Crystal; Symmetry; System; Functional; Remark; Result; measured
MoO3-II; P21/m; sheet, 3 layers; rVV10; -; conduction band minimum below the vacuum level 6.75 eV; MoO3 (Pnma): electron affinity = 6.4 eV
molybdomenite (PbSeO₃); -; nanosheet, 2 monolayers; LDA; -; conduction band minimum below the vacuum level 2.91 eV; -
cubic Sn₃SiGe₄; P4̄3m; -; GFN1-xTB (tight binding); -; E_mix (ref. SiGe and SnGe, both F4̄3m) -22.79 meV/atom; -
ScTaB4; Pmmm; Nb substituting for Sc, 1 in 4; PBEsol; -; "lattice parameter along the a axis 3.083 angstrom; lattice parameter b 3.339 angstrom; c 5.353 angstrom; doped-site bond distance d_avg, averaged over the 12 nearest neighbours 2.446 angstrom; relative variation of the volume per atom -0.678 %"; -
rhombohedral SnAg₃; R3̄m; -; r2SCAN; -; "lattice parameter along the a axis 5.969 angstrom; c 7.320 angstrom; ρ 9.755 g/cm^3; mean NN distance 2.985 angstrom; mean Sn–neighbor distance (12 nearest neighbors) 2.986 angstrom"; SnAg3 (Cu3Ti type (oP8), Pmmn): density = 9.93 g/cm³
trigonal ZnCdMg₂O₄; P3m1; (112̄0) slab, 4.9 Å thin film; PBE; -; conduction band minimum below the vacuum level 3.71 eV; -
orthorhombic Co₂P; Pnma; (001) slab, 6.5 Å thin film; PBEsol; -; "mean NN distance 2.168 angstrom; film thickness (nucleus to nucleus) 5.043 angstrom; shortest interatomic contact 2.127 angstrom"; -
hexagonal TaZr₂C; P6₃/mmc; -; r2SCAN; -; DOS within ~0.4 eV of EF 0.776 states/eV per atom; -
Hf2ZrTiO8; Pmm2; N substituting for O (site 6 of 8), 6.25% N; PBEsol+U; -; "calculated max. energy gap near EF 1.295 eV; calculated highest occupied to lowest unoccupied eigenvalue gap 0.144 eV"; -
cubic TiTa₃; Fm3̄m; (110) slab, 9.3 Å thin film; PBE; -; DOS within ~0.2 eV of EF 1.628 states/eV per atom; -
cubic PtCs₂H₆; Fm3̄m; (110) slab, 9.4 Å thin film; PBEsol; -; conduction band minimum below the vacuum level 1.48 eV; -
hexagonal SiC; P6̄m2; (112̄0) slab, 10.8 Å thin film; PBE; -; surface energy per unit area 1.72 J/m2; SiC (hexagonal, P63mc): mean surface energy = 3 J/m²
TaWS4; P-6m2; under +1% of biaxial strain in the (0001) plane; TPSS; doubtful: the average over energy may be far from the value at the Fermi level itself, and can even change the other way; DOS within ~0.4 eV of EF 0.329 states/eV per atom; -
MgTiNi2Bi2; R3m; -; MACE-MPA-0 (machine-learned potential); -; average volume per atom 19.7 Å^3/atom; -
MoPAs; Cmc21; -; PBE; -; average volume per atom 16.0 Å^3/atom; -
trigonal SbAlSe₃; P3m1; Ti-on-Sb substitution, dopant: Ti, 25%; HSEsol; -; calculated highest occupied to lowest unoccupied eigenvalue gap 1.240 eV; -
B20 MnSi; -; (001) slab, 6.7 Å thin film; MACE-MPA-0 (machine-learned potential); -; surface energy per unit area 1.97 J/m2; -
monoclinic wolframite NbScO₄; -; -; PBEsol; -; calculated energy gap 3.53 eV; band gap = 4.8 eV (monoclinic wolframite-type, powder, UV-vis diffuse reflectance)
hexagonal SnGe; P6₃mc; -; PBE+D3; doubtful; DOS within ~0.2 eV of EF 0.041 states/eV per atom; -
tetragonal SnZrSr₂O₆; I4/m; Na-on-Sr substitution, 1 of 6 replaced; PBEsol; doubtful: the moment doesn't fit the electron count, so bands are partly filled on this k-mesh; "M_tot per cell 0.765 μ_B; largest local magnetic moment (spin contribution) 0.063 μ_B"; -
monoclinic HgCdCl₄; C2/m; -; PET-OMat-S+D3(BJ) (machine-learned potential); -; lowest zone-center optical phonon frequency (negative if imaginary) 35.46 1/cm; -
NiRuSi₂; -; (110) surface slab, thickness ≈ 8 Å, Ir substituted for the outermost Ru; PBEsol; -; WF 5.00 eV; -
monoclinic NbTaO₅; Pm; Cl-on-O substitution (next to 2 Ta), 1 of 20 replaced; r2SCAN+rVV10; -; energy of substitution 3.35 eV; -
rhombohedral Ti₂NiMnO₆; R3; -; r2SCAN+rVV10; -; largest local magnetic moment (spin contribution) 3.996 μ_B; -
trigonal HgSrBaAs₂; P3m1; (112̄0) slab, 6.9 Å thin film; PBEsol; -; surface energy per unit area 0.45 J/m2; -
rhombohedral Mo₃Se₄; R3̄m; nanosheet, 2 monolayers; LDA; -; DOS within ~0.2 eV of EF 0.591 states/eV per atom; -
orthorhombic ReMo₂; Fmmm; (100) slab, 6.2 Å thin film; PBEsol; -; DOS within ~0.2 eV of EF 0.618 states/eV per atom; -
Ga₃InSe₄; -; Hg-on-In substitution in a sheet, 1 of 4 replaced; r2SCAN; doubtful; ionization potential (IP) 5.72 eV; -
SiO2; -; (010) film, about 9 Å thick, with Se for the outermost O; HSE06; -; conduction band minimum below the vacuum level 4.59 eV; -
trigonal Al₆Co₂CuIr₃; P3̄m1; (101̄0) slab, 7.3 Å thin film; PBE; -; surface energy per unit area 2.02 J/m2; -
cubic SnV₆Sb; Pm3̄; -; PBE; -; lattice parameter along the a axis 4.948 angstrom; -
monoclinic PtSn₃Se₈; C2/m; nanosheet, 1L; LDA; -; ionization potential (IP) 5.99 eV; -